Computed values

[r2SCAN+rVV10] Ca2O8Sn3 (C2/m): volume = 13.7 Å³ per atom
[r2SCANh] Ba16Cu15LiO24 (Cm), spin-restricted: volume = 21.0 Å³ per atom
[optB86b-vdW] MoS6Ta2 (Cm): volume = 18.7 Å³ per atom
[r2SCAN+rVV10] Al2GaN3 (Cm): volume = 10.7 Å³ per atom
[DFT-r2SCAN] Cu3Ga8Pd (Pm-3m): volume = 16.2 Å³ per atom
[optB86b-vdW] BC2Sc2 (I4/mmm): volume = 11.7 Å³ per atom
[DFT (LDA)] CNZr6 (P-31c): volume = 17.7 Å³ per atom
[r2SCAN+rVV10] Cr3DyMg2S8 (R-3m): volume = 20.0 Å³ per atom
[HSE06+D3] ottemannite S3Sn2: volume = 22.3 Å³ per atom [experiment: volume 23.34 Å³/atom (diffraction)]
[HSE06+D3] Ag2HgSnTeSe3 (P1): volume = 28.1 Å³ per atom
[r2SCAN+D4] SbAsTe3 (Pnma): volume = 32.5 Å³ per atom
[DFT-r2SCAN] ordered GdI0.5Cl2.5 (Pm): volume = 29.0 Å³ per atom
[DFT-PBEsol] Mg32MnPt16Sn15 (Fmm2): volume = 19.2 Å³ per atom
[r2SCAN+rVV10] Cs3TbF6 (Fm-3m): volume = 24.1 Å³ per atom [experiment: volume 23.53 Å³/atom (diffraction)]
[r2SCAN+rVV10] AsBi3S3Te3 (R3m): volume = 28.8 Å³ per atom
[r2SCAN0] Ba2Hf7O16 (R-3): volume = 12.8 Å³ per atom